We ran HSE06 hybrid DFT on Cs3SbS4 in Pnma and found that its calculated energy band gap is 3.42 eV.
When orthorhombic PtCoMn in Imm2 is calculated with r2SCAN meta-GGA, the heat of formation is -0.26 eV per atom.
When hexagonal Y7As3 in P6_3mc is calculated with r2SCAN meta-GGA, the largest atom-resolved magnetic moment is 0.12 μ_B, the μ0M is 0.05 T, the modulus of the electron spin polarization P(EF) is 45 % and the energy advantage of parallel spin alignment over the best alternative arrangement is 25 meV per magnetic atom.
We ran r2SCAN meta-GGA on Mg3Ti4Mo2N9 in I41/a and found that its calculated energy band gap is 0.00 eV.
We ran r2SCAN meta-GGA on monoclinic Mg4AsPN6 in Cm and found that its atomic volume is 11.4 Å3/atom.
When tetragonal BaMgO4H4 in P4/nmm is calculated with HSE06 hybrid DFT, the calculated energy band gap is 4.27 eV.
We ran r2SCAN+U on rhombohedral Mn6ZnO7 in R-3 and found that its atomic volume is 10.8 Å3/atom.
We ran r2SCAN+rVV10 on monoclinic LuNaBr4 in P2/c and found that its heat of formation is -1.96 eV per atom.
We ran DFT-LDA on rhombohedral RhSrH7 in R3m and found that its calculated minimum vertical gap between the valence and conduction bands is 3.19 eV.
When orthorhombic InRhLu in Pnma is calculated with DFT (PBE), the heat of formation is -0.71 eV per atom.
When tetragonal BaF2 in I4/mmm is calculated with DFT (PBE), the atomic volume is 17.4 Å3/atom. Experimentally, BaF2 (Fm-3m) has a volume of 19.86 Å³/atom (diffraction).
When MgCo2NiC in P4/mmm is calculated with r2SCAN meta-GGA, the largest atom-resolved magnetic moment is 1.35 μ_B, the μ0M is 0.00 T, the modulus of the electron spin polarization P(EF) is 0.0 % and the energy advantage of parallel spin alignment over the best alternative arrangement is -27 meV per magnetic atom.
We ran r2SCAN meta-GGA on hexagonal Mg5N3Br in P-6m2 and found that its atomic volume is 14.7 Å3/atom.
We ran r2SCAN meta-GGA on Li3OF in P63/mmc and found that its atomic volume is 8.8 Å3/atom.
We ran DFT (PBE) on ZnMn2O4 in I41/amd and found that its largest atom-resolved magnetic moment is 3.10 μ_B, its μ0M is 0.00 T and its energy advantage of parallel spin alignment over the best alternative arrangement is -108 meV per magnetic atom.
When monoclinic RuCu2Na2O6 in C2/m is calculated with r2SCAN meta-GGA, the atomic volume is 11.3 Å3/atom.